Computed values

formula & space group & system & experiment & theory & remark & result \\
\hline
Mg7S2Se2Te3 & R3m & -2.25% biaxial strain in the (11-20) plane & - & hybrid DFT (HSE06) & - & volume 27.4 Å³ per atom \\
CsCN5O2 & Cc & - & - & revTPSS & - & calculated smallest direct gap 3.185 eV \\
BaCdH4F8 & F222 & using the SrCdH4F8 cell parameters & - & DFT (r2SCAN) & doubtful & hole mass (harmonic mean over directions) 3.580 m_e \\
Sc2FeAl4Ga2 & I4/mmm & on the lattice of Sc2FeAl4Si2 & - & SevenNet-l3i5 (machine-learned potential) & - & elastic constant C44 13.71 GPa; Poisson's ratio (Hill average) 0.387; longitudinal speed of sound in a polycrystal 5.920 km/s; transverse speed of sound in a polycrystal 2.543 km/s; elastic Debye temperature 334.6 K \\
Hg3Ag & Pmm2 & - & - & LDA (VWN) & - & density of states within about 0.2 eV of the Fermi level 0.283 states/eV per atom; mean Fermi velocity 10.47 10⁵ m/s \\
InGa4N4Sb & Cm & - & - & DFT (r2SCAN) & - & mean distance from the N site to its 4 nearest neighbours 2.048 Å \\
HgGaBr4 & P-1 & - & - & TASK & - & calculated band gap 3.31 eV \\
orthorhombic tridymite (SiO2) & C222_1 & - & SiO2 (amorphous): electron mass 0.5 m_e (film, tunnelling effective mass, thermally grown thin oxide, Fowler-Nordheim tunnelling) & WC & - & mean electron effective mass 1.19 electron masses \\
Ca5Pb4Al & P4/mmm & at 2 GPa & - & DFT (r2SCAN) & - & density of states within about 0.2 eV of the Fermi level 0.345 states/eV per atom \\
KCr2F7 & Cmmm & using the KTi2F7 cell parameters & - & hybrid DFT (HSE06) & - & calculated band gap 2.84 eV \\
Pt5PdZn4 & P4/mmm & - & - & MACE-MPA-0 (machine-learned potential) & without LO-TO splitting & highest zone-center phonon frequency 192 cm⁻¹ \\
BaHgIn & C2/m & - & - & PET-OMat-S (machine-learned potential) & - & bulk modulus 29 GPa \\
MnNi5Ga6 & Immm & - & - & DFT (r2SCAN) & not the ground state; doubtful: it relaxed to a cell whose proportions differ from the given one's by over 8% & net magnetic moment 0.30 μB per atom \\
KLiZn3O4 & Cm & +1.5% biaxial strain in the (001) plane, other dimensions held & - & DFT (r2SCAN) & - & mean electron effective mass 0.31 electron masses \\
Nb3Ni2 & P6_3/mmc & sheared by +1.12% between the [11-20] and [0001] axes & - & vdW-DF2 & - & density of states within about 0.2 eV of the Fermi level 1.280 states/eV per atom \\
RuCo3 & P-6m2 & - & - & DFT (r2SCAN) & - & density of states within about 0.2 eV of the Fermi level 0.958 states/eV per atom; mean Fermi velocity 3.299 10⁵ m/s; spin polarisation near the Fermi level -29.10 %; largest spin moment on one atom 1.931 μB \\
Na2ThSb2 & P-3m1 & - & - & DFT (r2SCAN) & - & mean electron effective mass 0.64 electron masses \\
CB4Cl6O & R3m & +1.5% shear strain between [11-20] and [0001] & - & rVV10 & - & calculated band gap 3.92 eV \\
FePd5Sb & P4/mmm & -1.5% strain applied along the [110] axis & - & MACE-MPA-0 (machine-learned potential) & - & volume 16.7 Å³ per atom \\
In3PAs2 & I-4m2 & - & - & DFT-PBEsol & - & volume 27.3 Å³ per atom \\
Rh5Ge & C2/m & - & - & DFT (r2SCAN) & - & lattice constant a 4.667 Å; lattice constant b 8.121 Å; lattice constant c 4.640 Å; density 11.76 g/cm³; mean distance to the nearest neighbour 2.675 Å; β of the conventional cell 109.4 ° \\
Sc2OsAu & P4/mmm & - & - & hybrid DFT (HSE06) & - & formation energy -0.76 eV per atom \\
SrMg2Ag4 & I4/mmm & - & - & DFT-PBEsol & doubtful & density of states within about 0.2 eV of the Fermi level 0.337 states/eV per atom \\
UPd2Si2 & I4/mmm & - & volume 17.67 Å³/atom (diffraction) & MS1 & - & volume 16.4 Å³ per atom \\